Computed values

When the cadmium nickel chloride CdNiCl4 (space group C2/m, No. 12) is calculated with HSEsol, the calculated E_gap is 4.15 eV.
We ran HSE06@PBE on an atomically thin sheet of As4S3Se3 and found that its calculated E_gap is 2.41 eV.
We ran optB86b-vdW on the (110) surface of PtAgCuZn (space group Pmm2) (6.7 Å film) and found that its calculated E_gap is 0.00 eV.
When AlGa3O6 (space group R3) is calculated with PBE+D3, the calculated E_gap is 2.91 eV. Measurements on Al0.5Ga1.5O3 (alloy, monoclinic beta, C2/m) find a band gap of 5.15 eV (film, XPS energy loss onset).
When the indium aluminum gallium sulfide InAlGa2S6 (space group Cm, No. 8) is calculated with PBEsol, the calculated E_gap is 1.41 eV.
We ran PBE on a (010) slab of TiTa intermetallic (space group Cmmm, No. 65) (18.6 Å thick) and found that its calculated E_gap is 0.00 eV.
We ran GW (G0W0 from PBE) on zinc-blende aluminum phosphide (space group F-43m, No. 216) and found that its calculated E_gap is 2.28 eV. In experiments on it, the band gap is 2.45 eV (300 K, indirect).
We ran PBEsol on Co5Ge5Ni3Si3 (space group Pm, No. 6) and found that its calculated E_gap is 0.00 eV.
When CoAl (space group R-3m) is calculated with PBE, the calculated E_gap is 0.00 eV. When CoAl (Pm-3m) is measured, the band gap is 0 eV (metallic, no gap).
When Bi5SbTe9 (space group Cm) is calculated with PBE+D3(BJ), the calculated E_gap is 0.20 eV.
When GeTiO3 (space group R-3) is calculated with PBEsol, the calculated E_gap is 1.03 eV.
When CNa4O6Zr(100) (space group C2, No. 5) (4.7 Å thick) is calculated with PBE, the calculated E_gap is 2.43 eV.
We ran HSE06@PBE on a sheet of Sn3ZnO4 (space group Pmm2) (2 layers) and found that its calculated E_gap is 1.81 eV.
When HfW2ZrSi4 (space group Pm) is calculated with LDA, the calculated E_gap is 0.00 eV.
When scheelite-type zirconium germanate(001) (5.3 Å thick) is calculated with HSE06@PBE, the calculated E_gap is 5.47 eV.
When the yttrium lutetium chloride YLuCl6 (space group C2, No. 5) is calculated with HSE06@PBE, the calculated E_gap is 6.22 eV.
We ran HSE06@PBE on HfSn3O8 (space group C2/m) and found that its calculated E_gap is 3.96 eV.
We ran HSE06@PBE on rock-salt yttrium nitride(001) (space group Fm-3m, No. 225) (4.9 Å thick) and found that its calculated E_gap is 1.78 eV. Measurements on bulk YN (Fm-3m) find a band gap of 1.5 eV.
When an atomically thin sheet of H6Na2O6Sn (space group R-3, No. 148) (1L) is calculated with PBE+D3(BJ), the calculated E_gap is 3.90 eV.
When the (010) surface of CaZn3O4 (space group Amm2) (11.8 Å film) is calculated with WC (remark: doubtful: the cells may differ in a second way, such as a distortion that only some of them made, so their differences needn't come from the stated change), the calculated E_gap is 1.45 eV.
When a sheet of GeSb2Te4 (space group R3m) (1 layer) is calculated with HSE06, the calculated E_gap is 0.66 eV.
When a thin film exposing the (110) face of cadmium selenide (t ≈ 13 Å, outermost Se atoms replaced with Te) is calculated with HSE06@PBE, the calculated E_gap is 1.54 eV.
When barium zinc fluoride(110) (space group Cmc2_1, No. 36) (4.0 Å thick) is calculated with r²SCAN, the calculated E_gap is 5.65 eV.
When the tantalum tungsten oxide TaWO4 (space group P-42_1m, No. 113) is calculated with PBEsol, the calculated E_gap is 0.00 eV.